First-principles data

rhombohedral sodium azide (NaN3) (R-3m) by r²SCAN -> lattice parameter a 3.588 angstrom, c 15.27 angstrom, mass per unit volume 1.903 g/cm^3, average nearest-neighbor distance 1.505 angstrom, minimum distance from Na to its nearest neighbors 2.481 angstrom, first-shell Na bond distance (max.) 2.481 angstrom; vs measured: a = 3.646, c = 15.214 Å (F5_1, trigonal), density = 1.846 g/cm³ (hexagonal, 293 K)
CaMg2N2 (P-3m1) by GGA-PBEsol -> lattice parameter a 3.525 angstrom, c 6.038 angstrom, mass per unit volume 2.982 g/cm^3, average nearest-neighbor distance 2.208 angstrom; vs measured: a = 3.54, c = 6.091 Å
2H-copper indium oxide (P63/mmc), under 2 GPa by GGA-PBEsol -> lattice parameter a 3.287 angstrom, c 11.53 angstrom, mass per unit volume 6.479 g/cm^3, average nearest-neighbor distance 1.908 angstrom, minimum distance from Cu to its nearest neighbors 1.819 angstrom, first-shell Cu bond distance (max.) 1.819 angstrom
hexagonal tungsten carbide, uniaxially strained by -2.4% along [0001] by GGA-PBEsol -> lattice parameter a 2.912 angstrom, c 2.760 angstrom, mass per unit volume 16.04 g/cm^3, average nearest-neighbor distance 2.175 angstrom, minimum distance from C to its nearest neighbors 2.175 angstrom, first-shell C bond distance (max.) 2.175 angstrom; vs measured: unstrained WC (P-6m2): density = 15.7 g/cm³ (pore-free); unstrained WC (hexagonal, P-6m2): a = 2.907, c = 2.837 Å
fluorite cadmium fluoride by GGA-PBEsol -> lattice parameter a 5.396 angstrom, mass per unit volume 6.358 g/cm^3, average nearest-neighbor distance 2.337 angstrom; vs measured: a = 5.411 Å (fluorite), density = 6.33 g/cm³ (298 K)
alpha-tin (Fd-3m), under 4 GPa by GGA-PBEsol -> lattice parameter a 6.369 angstrom, mass per unit volume 6.105 g/cm^3, average nearest-neighbor distance 2.758 angstrom, minimum distance from Sn to its nearest neighbors 2.758 angstrom, first-shell Sn bond distance (max.) 2.758 angstrom, volume change -7.633 %; vs measured: Sn (grey, cubic, Fd-3m) at ambient pressure: density = 5.8 g/cm³ (298 K); Sn (α, diamond, Fd-3m) at ambient pressure: a = 6.491 Å (298 K)
CsCl-type VRu by r²SCAN -> lattice parameter a 2.986 angstrom, mass per unit volume 9.481 g/cm^3, average nearest-neighbor distance 2.586 angstrom, minimum distance from Ru to its nearest neighbors 2.586 angstrom, first-shell Ru bond distance (max.) 2.586 angstrom; vs measured: a = 2.99 Å (diffraction)
rhombohedral antimony (R-3m), (0001) in-plane biaxial strain of -2% by GGA-PBEsol -> lattice parameter a 4.236 angstrom, c 11.34 angstrom, mass per unit volume 6.883 g/cm^3, average nearest-neighbor distance 2.907 angstrom, minimum distance from Sb to its nearest neighbors 2.907 angstrom, first-shell Sb bond distance (max.) 3.296 angstrom; vs measured: unstrained Sb (R-3m): a = 4.31, c = 11.279 Å (powder, 298 K); unstrained Sb (grey, R-3m): density = 6.68 g/cm³ (293 K)